DFT results

Within HSE06 hybrid DFT, the (10-10) surface plane of hexagonal AlCu3Ti2 in P63/mmc, No. 194 (4.3 Å film) is found to have a theoretical VBM–CBM gap of 0.00 eV. A neutral copper interstitial defect (Cu_i) in orthorhombic ZnCd3Te4 in Pmc21, No. 26 (32-atom cell) was studied in r2SCAN meta-GGA, where its theoretical widest DOS gap near the Fermi level E_F equals 1.089 eV and its theoretical highest occupied to lowest unoccupied eigenvalue gap equals 0.000 eV. Ru2TaNbC3 in P-1 was studied in r2SCAN meta-GGA, where its mean Nb–neighbor distance (5 nearest neighbors) equals 2.232 Å. LaSeS in Cm was studied in r2SCAN+D4, where its theoretical VBM–CBM gap equals 1.78 eV. monoclinic MoYN3 in P21/m, No. 11 was studied in HSE06 hybrid DFT, where its effective mass of electrons equals 0.83 m₀. Within r2SCAN+D3(BJ), a neutral vacant gallium site (Vac_Ga) (site 3 of 3) in orthorhombic Ga2InAs3 in Pmm2, No. 25 (24-atom cell, from the pure elements) (remark: doubtful) is found to have a defect formation energy of 3.49 eV. Within GGA-PBEsol, orthorhombic Ag4ScY in Cmmm, No. 65 is found to have a ΔE_f of -0.33 eV per atom. A substitutional platinum impurity at the cobalt site (Pt_Co) (3-fold site) in orthorhombic Co5B2Si in Fmmm, No. 69 (1 in 20) was studied in PET-OMat-S (machine-learned potential), where its substitutional energy equals 0.48 eV. In5PAs3Sb in Imm2 was studied in r2SCAN meta-GGA, where its ΔE_f equals -0.34 eV per atom. Within GGA-PBEsol, a neutral La-on-Cu antisite (8-fold site) in LaCu4Ga6 in P-6m2 (33-atom cell) is found to have a DOS within ~0.4 eV of E_F of 0.332 states/eV per atom. A substitutional niobium impurity at the tellurium site (Nb_Te) in tetragonal CuBa2TeO6 in I4/mmm, No. 139 (1 in 4) was studied in GGA-PBEsol, where its substitutional energy equals -5.06 eV. Sc3Au2Ga4 in C2/m was studied in PET-MAD-S 1.6 (machine-learned potential), where its G_H equals 51.93 GPa, its E_VRH equals 131.4 GPa, its ν_H equals 0.265, its longitudinal wave speed c_L in a polycrystal equals 4.464 km s⁻¹, its polycrystalline transverse sound velocity equals 2.524 km s⁻¹ and its Debye temperature from elastic constants equals 317.2 K. Within DFT-LDA, the (11-20) surface plane of trigonal NiCo2Ru3 in P3m1, No. 156 (5.3 Å film) is found to have an E_vac − E_F of 4.46 eV. Within r2SCAN meta-GGA, a substitutional bromine impurity at the chlorine site (Br_Cl) in cubic PtTl2Cl6 in Fm-3m, No. 225 (1 in 24) is found to have a unit cell dimension a of 9.870 Å, a mean distance between the dopant and the closest atom of 2.459 Å and a volumetric strain based on volume per atom of 0.747 %. A substitutional manganese impurity at the magnesium site (Mn_Mg) in CaTi2O4-type Al2MgO4 (1 in 6) was studied in r2SCAN meta-GGA (remark: doubtful: two programs disagree under PBEsol), where its substitutional energy equals 2.31 eV. Within GGA-PBEsol, monoclinic ZrTl2Se3 in P21/m, No. 11 is found to have a bulk modulus of 33 GPa. Within r2SCAN+SOC, the (110) surface of Au4Sn2Bi3 in C2/m (7.9 Å film) is found to have an E_vac − E_F of 4.33 eV. The (111) surface plane of cubic Rh3Nb in Pm-3m, No. 221 (11.1 Å film) was studied in HSE12+SOC, where its DOS within ~0.2 eV of E_F equals 0.618 states/eV per atom. monoclinic Bi2ScSe3SCl in Cm, No. 8 was studied in rMS-RPBEl (remark: doubtful: it includes the strain energy of another functional's geometry), where its mixing enthalpy with respect to C2/m ScBi2S4Cl and C2/m ScBi2Se4Cl equals -2.743 meV/atom. A (11-20)-cut slab of PtSrBaSi (about 11 Å thick (on the ordered crystal's own axes)) was studied in GGA-PBEsol, where its E_vac − E_F equals 2.71 eV. Within HSE06 hybrid DFT, the (100) surface plane of tetragonal NiLaSiN in P4/nmm, No. 129 (7.6 Å film) is found to have an E_vac − E_F of 2.75 eV. Within GGA-PBEsol, α-CoC4N6 is found to have a highest spin moment of any atom of 0.833 μ_B. In experiments on CoC4N6 (Pnnm), the ordered moment is 2.67 μB (for Co, neutron powder diffraction). Within DFT-LDA, a neutral Mg vacancy (site 2 of 2) in Mg2Cd3ZnSe6 in Cm (36-atom cell) (remark: doubtful: the moment doesn't fit the electron count, so bands are partly filled on this k-mesh) is found to have a net spin magnetic moment per cell of 0.993 μ_B and a highest spin moment of any atom of 0.109 μ_B. A substitutional cobalt impurity at the platinum site (Co_Pt) in 1T-PtS2 (16.7% Co) was studied in r2SCAN+rVV10 (remark: doubtful), where its net spin magnetic moment per cell equals 0.126 μ_B and its highest spin moment of any atom equals 0.012 μ_B.